WZrC$_2$ (P-6m2, #187), (11-20) surface plane, 6.1 Å thick film by AM05 → work function 3.0 eV
CoMn (Pm-3m), (110) surface, 7.9 Å film by DFT-PBEsol → mean distance to the nearest neighbour 2.365 Å, distance between the film's outermost nuclei 6.049 Å, shortest distance between two atoms 2.304 Å
titanium monosulphide (P-6m2, #187), neutral S vacancy defect, supercell size: 36 atoms by DFT-r2SCAN → mean outward shift of the defect site's first shell of neighbours 0.007 Å, largest shift of a host atom 0.053 Å
orthorhombic cobalt ditelluride, (001) surface plane, 3.9 Å thick film by DFT-PBE (remark: doubtful) → density of states within about 0.2 eV of the Fermi level 0.938 states/eV per atom, largest spin moment on one atom 0.000 μB
VW3Ge2Si6 (C2/m), (100) surface, 11.8 Å film by DFT-PBE → work function 4.5 eV
Al$_3$In$_2$AsSb$_4$ (R3m, #160), (11-20) surface plane, 4.4 Å thick film by DFT-PBE → mean distance to the nearest neighbour 2.630 Å, distance between the film's outermost nuclei 3.171 Å, shortest distance between two atoms 2.432 Å
MgS2 (R-3m), (11-20) surface, 15.9 Å film by DFT-r2SCAN → mean distance to the nearest neighbour 2.241 Å, distance between the film's outermost nuclei 13.90 Å, shortest distance between two atoms 2.079 Å
diamond cubic Si (Fd-3m), (001) surface, 10.9 Å film, hydrogen-capped by DFT-PBEsol → distance between the film's outermost nuclei other than H 9.463 Å, shortest distance between two atoms other than H 2.342 Å
GaLiHf (P-6m2, #187), (11-20) surface plane, 6.6 Å thick film by DFT-PBE → work function 4.0 eV
TiHf$_4$Se$_{10}$ (C2/m, #12), 2D form, 1-layer-thick film by r2SCAN+D3(BJ) → cleavage energy 0.3 J/m2
ZnMg$_3$Si$_4$N$_8$ (P1, #1) by GLLB-SC → mean electron mass 0.37 m_e
CaCl2, (111) film, about 8 Å thick, with F for the outermost Cl by HSE06@PBE → calculated band gap 6.4 eV
GaIn$_2$Sc$_3$N$_6$ (C2/m, #12) by DFT-PBE → shortest distance between two atoms 2.162 Å
W$_2$AlLiO$_8$ (P2, #3) by MS2 → calculated band gap 3.1 eV
Al$_2$PAs (P3m1, #156), neutral As-on-P antisite defect, 36-atom supercell at +1.2% (0001) epitaxial strain by DFT-HSE06 → calculated gap between filled and empty levels 2.520 eV
zinc-blende SiGe, Mn-on-Si substitution, 1/16 substitution by DFT-PBE → substitution energy 1.9 eV
In6TeSe3S2, Bi substituting for S in a sheet, 1 in 6 by MACE-MPA-0+D3(BJ) (machine-learned potential) → substitution energy 1.8 eV
3R-molybdenum(IV) selenide, 2D form, 5 monolayers by WC (remark: doubtful) → ionization energy 4.7 eV
D022 tantalum trialuminide (I4/mmm, #139) by DFT-PBE → lattice constant a 3.861 Å, lattice constant c 8.573 Å, density 6.804 g/cm³, mean distance to the nearest neighbour 2.730 Å, shortest distance between two atoms 2.730 Å; vs experiment: a = 3.842, c = 8.553 Å (D022), density 6.74 g/cm³ (tetragonal, theoretical density)
PbSnTe2 (P4/mmm), (110) surface, 6.4 Å film by DFT-PBEsol → surface energy 0.2 J/m2
In2AlSb2As (P3m1), neutral O interstitial, 24-atom cell, from the pure elements by DFT (LDA) (remark: doubtful: it includes the strain energy of another functional's geometry) → defect formation energy -2.3 eV
MoWTe$_4$ (Pmma, #51), neutral Mo interstitial, supercell size: 24 atoms by rev-vdW-DF2 → largest shift of a host atom 0.475 Å
dialuminum trisulfide (R-3c, #167), (0001) surface plane, 10.9 Å thick film by DFT-PBEsol → electron affinity 5.7 eV
ZnHgO$_2$ (Cmmm, #65), (110) surface plane, 6.1 Å thick film by DFT-PBE → electron affinity 5.3 eV
Sr3Ca3Hg4 (Amm2), Al substituting for Hg (site 3 of 3), 12.5% Al by PBE+D3 → density of states within about 0.4 eV of the Fermi level 0.879 states/eV per atom
Ge$_2$PBr (Pmn2$_1$, #31), 2D form, 2 monolayers by HSE06@PBE → ionization energy 5.7 eV
In$_2$SeS (P6$_3$mc, #186), 2D form, 2 monolayers by r2SCAN+D3(BJ) (remark: doubtful) → ionization energy 6.0 eV
VTiO$_4$ (I-4m2, #119), (100) surface plane, 3.8 Å thick film by DFT-r2SCAN → ionization energy 5.0 eV
FeMgF$_4$ (Cmmm, #65), (100) surface plane, 10.0 Å thick film by DFT-PBEsol → largest spin moment on one atom 3.446 μB
RbO$_3$Cl (R3m, #160) by DFT-PBEsol (remark: doubtful: it relaxed to a cell whose proportions differ from the given one's by over 8%) → volume 17 Å³/atom; vs experiment: volume 17.51 Å³/atom (diffraction)
Mo$_2$SSe$_3$ (C2/m, #12), 2D form, 1-layer-thick film by PBE+D3(BJ) → calculated smallest direct gap 1.562 eV
Al$_9$Rh$_2$ (P2$_1$/c, #14), (001) surface plane, 13.0 Å thick film by DFT (LDA) → density of states within about 0.2 eV of the Fermi level 0.357 states/eV per atom